With MACE-MPA-0 (machine-learned potential), we obtain for BaLa2Ga3 in P4/mmm, No. 123 a volume of 28.8 Å³ per atom.
Calculations on ordered MgSe0.4Te0.6 in R3m, No. 160 with HISS yield a volume of 30.5 Å³ per atom.
Calculations on In3GaN2As2 in P3m1 with PET-MAD-S 1.6 (machine-learned potential) yield a volume of 20.1 Å³ per atom.
Calculations on Pt8AgAu in P2/m, No. 10 with SevenNet-l3i5 (machine-learned potential) yield a volume of 16.1 Å³ per atom.
Calculations on NbAl2 in Cmmm, No. 65 with PET-OMat-S (machine-learned potential) yield a volume of 16.3 Å³ per atom.
Calculations on ordered AlP0.6As0.4 in R3m, No. 160 (-2.4% biaxial strain in the (0001) plane) with GGA-PBEsol yield a volume of 20.7 Å³ per atom.
Calculations on ordered Hf0.5Ti0.5B2 in P6/mmm, No. 191 with revTPSS yield a volume of 9.1 Å³ per atom.
With mBEEF, we obtain for orthorhombic PtSi (-1.5% biaxial strain in the (100) plane) a volume of 14.4 Å³ per atom. Measurements on unstrained PtSi (Pnma) find a volume of 14.95 Å³/atom (diffraction).
Calculations on ordered TiPdGe0.5Si0.5 in R3m, No. 160 (-1.2% biaxial strain in the (0001) plane) with GGA-PBEsol yield a volume of 16.4 Å³ per atom.
Calculations on InAlAsSb in Pmm2 (-2.4% biaxial strain in the (100) plane) with GGA-PBEsol yield a volume of 27.5 Å³ per atom.
With HSE, we obtain for V8NiPd in Cmmm a volume of 13.0 Å³ per atom.
Calculations on InB3N4 in P-43m, No. 215 with GGA-PBEsol yield a volume of 8.0 Å³ per atom.